First-principles data

We ran rev-vdW-DF2 on 2H-WTe2 and found that its volume is 26 Å³/atom.
We ran PET-OMat-S (machine-learned potential) on cubic Mn (110) (space group Fm-3m) (5.0-Å-thick slab) and found that its surface energy is 2.8 J/m2.
When trigonal Al2InN2P (space group P3m1) is calculated with DFT (r2SCAN), the volume is 15 Å³/atom.
We ran DFT (PBEsol) on TaNb7C2N2 (space group Pm) and found that its density of states within about 0.4 eV of the Fermi level is 0.420 states/eV per atom and its energy of mixing from Nb4CN and Ta4CN in the P21/m structure is -0.319 meV/atom.
When the (100) surface of In2GaN3 (space group Cmc21) (15.6 Å film) is calculated with DFT-LDA (remark: doubtful: it includes the strain energy of another functional's geometry), the surface energy is 1.7 J/m2.
When Al substituting for Si (site 1 of 2) in WMoSi2C4 (space group P3m1) (1 in 8) is calculated with DFT (r2SCAN), the substitution energy is 0.6 eV.
When a neutral Hf-on-Ba antisite in BaHfS3 (space group Pm-3m) (40-atom cell, from the pure elements) is calculated with DFT (PBE) (remark: doubtful), the formation energy is 7.0 eV.
When trigonal YLaO3 (11-20) (space group P-3m1) (7.6-Å-thick slab) is calculated with DFT (PBE), the electron affinity is 0.7 eV.
We ran DFT (PBE) on the (100) surface of NiZnAl2 (space group P21/m) (18.6 Å film) and found that its density of states within about 0.2 eV of the Fermi level is 0.386 states/eV per atom.
When a sheet of LaBiO2I2 is calculated with DFT (PBE), the lattice constant a is 4.108 Å and the height between the outermost atoms is 6.220 Å.
We ran DFT-LDA on tetragonal SnRuSr2O6 (space group I4/m) (remark: not the ground state) and found that its density of states within about 0.4 eV of the Fermi level is 0.398 states/eV per atom, its spin polarisation near the Fermi level is -68.32 % and its largest spin moment on one atom is 1.025 μB.
When tetragonal Ru2CeSi2 (space group I4/mmm) is calculated with DFT (PBEsol), the lattice constant a is 4.157 Å, the lattice constant c is 9.609 Å, the density is 7.970 g/cm³, the mean distance to the nearest neighbour is 2.534 Å and the shortest distance between two atoms is 2.373 Å. As measured, Ru2CeSi2 (I4/mmm) has a = 4.19, c = 9.78 Å.
When α-NaFeO2-type BiKS2 (11-20) (6.2-Å-thick slab) is calculated with DFT (PBE), the ionization energy is 4.3 eV.
We ran DFT (PBE) on orthorhombic MoTa2CN2 (space group Amm2) and found that its volume is 11 Å³/atom.
We ran vdW-DF-cx on an aluminum substitutional on zinc (Al_Zn) (site 5 of 5) in rhombohedral Zn5Mg2O7 (space group R3m) (1 out of 15) (remark: doubtful: it includes the strain energy of another functional's geometry) and found that its substitution energy is -2.3 eV.
We ran DFT-LDA on a nitrogen substitutional on oxygen (N_O) (2-fold site) in orthorhombic Li2Si2O5 (space group Ccc2) (1 out of 20) and found that its net spin moment of the cell is 1 μB and its largest spin moment on one atom is 0.468 μB.
We ran HSE06@PBE on rock-salt AgCl (110) (space group Fm-3m) (21.2-Å-thick slab) and found that its electron affinity is 4.2 eV. Measurements on AgCl (Fm-3m) find an electron affinity of 3 eV.
We ran BLYP on tetragonal Ru2LaSi2 (100) (space group I4/mmm) (8.4-Å-thick slab) (remark: doubtful: it includes the strain energy of another functional's geometry) and found that its surface energy is 1.4 J/m2.
When a zinc substitutional on gallium (Zn_Ga) (site 1 of 2) in trigonal ordered In0.5Ga0.5Se (space group P3m1) (1 out of 8) is calculated with r²SCAN0 (remark: doubtful), the net spin moment of the cell is 0.500 μB and the largest spin moment on one atom is 0.080 μB.
We ran DFT (r2SCAN) on rhombohedral Ti3N2 (0001) (space group R-3c) (7.2-Å-thick slab) and found that its density of states within about 0.2 eV of the Fermi level is 0.742 states/eV per atom.
When monoclinic NbSiC2 (space group Pm) is calculated with SCAN, the density of states within about 0.4 eV of the Fermi level is 0.284 states/eV per atom.
When a neutral Ni vacancy in Y2Ru3Ni (space group R-3m) (24-atom cell) is calculated with DFT (PBE), the density of states within about 0.4 eV of the Fermi level is 0.861 states/eV per atom.
When the neutral scandium vacancy (V_Sc) in trigonal AlScYN3 (space group P3m1) (24-atom supercell) is calculated with hybrid DFT (HSE06), the calculated gap between filled and empty levels is 0.000 eV.
When tetragonal ordered Cs0.5K0.5F (110) (space group P4/mmm) (8.6-Å-thick slab) is calculated with r²SCAN+D3(BJ), the electron affinity is 0.3 eV.
When a neutral Se vacancy in 2H-MoSe2 (space group P63/mmc) (24-atom cell, Mo-rich) is calculated with rev-vdW-DF2 (remark: doubtful: it includes the strain energy of another functional's geometry), the formation energy is 1.9 eV.
When orthorhombic InAlSc4N6 (space group Cmmm) is calculated with MACE-MPA-0 (machine-learned potential), the bulk modulus is 196 GPa.
When neutral interstitial chlorine (Cl_i) in rock-salt CsCl (32-atom supercell) is calculated with DFT-LDA, the net spin moment of the cell is 1 μB and the largest spin moment on one atom is 0.418 μB.
We ran PET-OMat-S (machine-learned potential) on InGaNSb (space group P3m1) and found that its elastic constant C44 is 13.74 GPa, its Poisson's ratio (Hill average) is 0.370, its longitudinal speed of sound in a polycrystal is 3.834 km/s, its transverse speed of sound in a polycrystal is 1.742 km/s and its elastic Debye temperature is 207.4 K.
We ran revTPSS on the (0001) surface of α-Ga2O3 (space group R-3c) (4.5 Å film) and found that its ionization energy is 6.2 eV.
When an arsenic substitutional on silicon (As_Si) (next to 2 Ge, 4 Si, 3 Ti and 3 W) in orthorhombic Ti5W3Si6Ge2 (space group Pmm2) (As doping level: 16.7%) is calculated with optB86b-vdW, the density of states within about 0.4 eV of the Fermi level is 0.535 states/eV per atom.
We ran DFT (PBE) on the neutral nickel vacancy (V_Ni) in cubic NiAsSe (space group P2_13) (24-atom supercell) and found that its density of states within about 0.4 eV of the Fermi level is 0.443 states/eV per atom.
When monoclinic ordered Ga0.75Al0.25N (space group Pm) is calculated with MACE-MPA-0 (machine-learned potential), the volume is 11 Å³/atom.